First-principles data

Formula; Space group; System; Theory; Remark; Result; experimental value
GeSSe; P-3m1; cell parameters taken from HfSSe; r²SCAN+rVV10; -; "mean distance to the nearest neighbour 2.536 Å; mean distance from the Ge site to its 6 nearest neighbours 2.548 Å"; -
Y3BiSe4F4; P3m1; -; r²SCAN+rVV10+SOC; -; "hole mass (harmonic mean over directions) 0.660 m_e; energy of mixing from BiSeF and YSeF in the P3m1 structure -12.50 meV/atom"; -
BaPdLi2; R-3m; -; PET-MAD-S 1.6 (machine-learned potential); without LO-TO splitting; top optical phonon 392 cm-1; -
Ta2WGe6; C222; -; WC; -; density of states within about 0.2 eV of the Fermi level 0.291 states/eV per atom; -
RhCuAl2; P4/mmm; -; PET-OMAD-S (machine-learned potential); -; bulk modulus 153 GPa; -
TiNbMoAl; P4mm; -; HSE06; -; lowest optical phonon at the zone centre (negative if imaginary) 154.1 cm⁻¹; -
CrFePt2; I-4m2; -; PET-OMat-S (machine-learned potential); -; "shear modulus (Hill average) 121.3 GPa; Young's modulus (Hill average) 301.4 GPa; elastic constant C11 321.4 GPa; elastic constant C12 166.9 GPa; elastic constant C13 129.4 GPa; elastic constant C33 274.7 GPa"; -
Sr2SCl2; R-3m; -; PET-OMat-S+D3(BJ) (machine-learned potential); -; energy of formation -2.6 eV/atom; -
CaSnN2; I-42d; -; r²SCAN+D3(BJ)-ATM; -; energy of formation -0.6 eV/atom; -
BaHfN2; I-42d; -; M05-2X; -; computed smallest direct gap 5.689 eV; BaHfN2 (P4/nmm): smallest direct gap = 2.18 eV (298 K, diffuse reflectance)
Ti4Ni3PtGe4; P-43m; -; LDA; -; mean electron mass 0.79 m_e; -
Ca2Y2AgAuTe6; Amm2; -2% biaxial strain in the (001) plane; r²SCAN; -; "longest distance from Te to its first shell of neighbours 3.286 Å; strain normal to the (001) plane 1.609 %"; -
MgBeAsH; P3m1; -; RPA@r²SCAN; -; energy of formation -0.3 eV/atom; -
cubic double perovskite Ba2BiTaO6; -; -; PBEsol; -; volume 16 Å³/atom; -
Ca4PSbO; I4mm; -; PBEsol; -; bulk modulus 56 GPa; -
Mo3Co3Al2; R32; at 12 GPa; EAM (force field); -; lowest optical phonon at the zone centre (negative if imaginary) 74.63 cm⁻¹; -
AgAuCuVTe4; P222; -; r²SCAN; -; computed band gap 0.5 eV; -
AgPt; P4/nmm; 2:2 superlattice; HSEsol+SOC; -; density of states within about 0.4 eV of the Fermi level 0.457 states/eV per atom; -
SrYSi4; I-4m2; cell parameters taken from SrYAl4; PET-OMat-S (machine-learned potential); -; lowest optical phonon at the zone centre (negative if imaginary) 58.91 cm⁻¹; -
Bi7Sb; R3m; -; MACE-MPA-0 (machine-learned potential); -; energy of formation 0.0 eV/atom; -
In5GaAs6; C222; -; PBEsol; -; bulk modulus 57 GPa; -
InCu4Sn; F-43m; -; r²SCAN; -; "density of states within about 0.2 eV of the Fermi level 0.230 states/eV per atom; Drude plasma energy (mean over directions) 6.310 eV; resistivity times mean free path, ρλ (mean over directions) 13.32 10⁻¹⁶ Ω m²"; -
GeHfN2O; Cm; -; PBEsol; -; volume 17 Å³/atom; -
HfAuIn; F-43m; -; PET-MAD-S 1.6 (machine-learned potential); -; lowest optical phonon at the zone centre (negative if imaginary) 135.1 cm⁻¹; -
In7PAs6; R3m; at 8 GPa; PBEsol; -; lowest optical phonon at the zone centre (negative if imaginary) 22.10 cm⁻¹; -
MgTi2Pd3; P4/mmm; cell parameters taken from MgSc2Pd3; r²SCAN; doubtful; "Drude plasma energy (mean over directions) 4.550 eV; Drude plasma energy (in the basal plane) 4.630 eV; Drude plasma energy (along c) 4.386 eV; resistivity times mean free path, ρλ (mean over directions) 10.45 10⁻¹⁶ Ω m²; resistivity times mean free path, ρλ (in the basal plane) 10.01 10⁻¹⁶ Ω m²; resistivity times mean free path, ρλ (along c) 11.44 10⁻¹⁶ Ω m²"; -
La5YAu4Hg2; I4mm; -; WC; -; computed band gap 0.0 eV; -
MgNi2Al; P4/mmm; -; LDA; -; lowest optical phonon at the zone centre (negative if imaginary) 106.0 cm⁻¹; -
GeSiC2; P-6m2; -1% axial strain in the [11-20] direction; rev-vdW-DF2; -; volume 15 Å³/atom; -
AgCd2InS4; I-42m; -; PBEsol; -; "hole mass (harmonic mean over directions) 0.249 m_e; shear modulus (Hill average) 16.90 GPa; Young's modulus (Hill average) 46.48 GPa; elastic constant C11 74.73 GPa; elastic constant C12 56.14 GPa"; -
InAl3N2As2; P3m1; under +3.6% shear between [1-100] and [11-20]; r²SCAN; without LO-TO splitting; top optical phonon 690 cm-1; -
Ca2MgS3; P-3m1; -; r²SCAN; -; "hole mass (harmonic mean over directions) 0.556 m_e; shear modulus (Hill average) 43.50 GPa; Young's modulus (Hill average) 107.2 GPa; elastic constant C11 120.5 GPa; elastic constant C12 39.65 GPa"; -